First-principles data

## NiCo3Si8 (Cmmm)
WC results
average DOS within approximately ±0.4 eV of the Fermi level: 0.272 states/eV per atom

## Ge4SSe3 (Pm), +1% uniaxial strain along [001]
rev-vdW-DF2 results
remark: doubtful
hole effective mass (harmonic mean over directions): 0.554 m0

## Mg2SnSiN4 (C2)
revTPSS results
remark: doubtful
hole effective mass (harmonic mean over directions): 4.354 m0

## YGaAlN3 (P3m1)
PET-OMAD-S+D3(BJ) (machine-learned potential) results
min. optical phonon freq. at Γ (imag. as negative): -43.23 1/cm

## Pb6SeTe5 (P-3m1), -1% uniaxial strain along [11-20]
r2SCAN results
length of lattice vector a: 4.576 Å
lattice parameter c: 22.53 Å
density: 8.017 g/cc
average nearest-neighbor distance ⟨dNN⟩: 3.220 Å
shortest Se–neighbor distance in the first coordination shell: 3.120 Å
largest Se–ligand distance in the first coordination shell: 3.136 Å

## Sn2ZrTiO6 (Pmm2), +2% uniaxial strain along [001]
LDA results
calculated band gap: 1.51 eV

## RuCuAl (F-43m)
LDA results
min. optical phonon freq. at Γ (imag. as negative): 194.8 1/cm

## GeSi4C5 (Cm), at 12 GPa
PBE results
length of lattice vector a: 10.21 Å
b-axis lattice constant: 3.080 Å
lattice parameter c: 7.544 Å
density: 3.941 g/cc
average nearest-neighbor distance ⟨dNN⟩: 1.871 Å
shortest Si–neighbor distance in the first coordination shell: 1.856 Å

## Cu3NbS4 (P-43m), on the lattice of Cu3VS4
PBEsol results
remark: without LO-TO splitting
top zone-centre optical mode: 436 1/cm
observed: unstrained Cu3NbS4 (P-43m): highest zone-centre phonon = 440 cm⁻¹ (infrared reflectivity)

## SrCuVF7 (C2)
PBE+U results
length of lattice vector a: 10.53 Å
b-axis lattice constant: 9.572 Å
lattice parameter c: 5.837 Å
β (conventional cell): 115.5 °

## In5P2As3 (R3m), +1.5% biaxial strain in the (11-20) plane, other dimensions held
PBEsol results
calculated band gap: 0.00 eV
observed: In5P2As3 (alloy, F-43m): band gap = 0.79 eV (film, 77 K, photoluminescence)

## Sn5S4Se (C2/m)
PBE results
Sn-site bond length averaged over the 6 nearest neighbours: 2.946 Å

## PtPdSi2 (Pmn2_1), +0.5% uniaxial strain along [100]
PBEsol results
atomic volume: 14.7 A^3/atom

## GaS, 2D form
WC results
remark: without LO-TO splitting
top zone-centre optical mode: 365 1/cm

## CdZnSi2O6 (R3), +4.5% biaxial strain in the (0001) plane, other dimensions held
PBEsol results
energy difference ΔE with respect to the unstrained lattice: 55.42 meV atom⁻¹
mean in-plane stress σ∥ (positive = tensile): 18.74 GPa

## LaLuO2S (P3m1), +1.5% biaxial strain in the (0001) plane, other dimensions held
SevenNet-l3i5 (machine-learned potential) results
remark: without LO-TO splitting
top zone-centre optical mode: 684 1/cm

## Y2Se2Te (I-4m2)
PBEsol results
calculated band gap: 0.43 eV

## cubic LaAlO3 (Pm-3m)
HSE06@PBE results
calculated band gap: 5.17 eV
observed: LaAlO3 (perovskite): band gap = 5.6 eV (d-state bandgap)

## rutile-type MnF2
r²SCAN0 results
net magnetic moment μ: 0.00 μB per atom

## Sr2TiTaO6 (P4/mmm), +1.5% shear strain between [110] and [001]
PBEsol results
average nearest-neighbor distance ⟨dNN⟩: 2.124 Å
shortest Ta–neighbor distance in the first coordination shell: 1.984 Å
largest Ta–ligand distance in the first coordination shell: 1.986 Å

## demicheleite-(Br) (BiSBr) (Pnma)
PBE+D3 results
hole effective mass (harmonic mean over directions): 0.729 m0

## BaSrTi2O6 (P4/mmm)
PBE results
remark: doubtful: it includes the strain energy of another functional's geometry
energy difference ΔE with respect to the Amm2 ordered configuration: 6.687 meV atom⁻¹

## Au3PdCu4Sn4 (Amm2), -2.25% uniaxial strain along [100]
PBE results
atomic volume: 18.2 A^3/atom

## HfTi3S4O4 (Cmmm)
PBE results
length of lattice vector a: 6.691 Å
b-axis lattice constant: 8.635 Å
lattice parameter c: 6.265 Å
density: 4.719 g/cc
average nearest-neighbor distance ⟨dNN⟩: 2.141 Å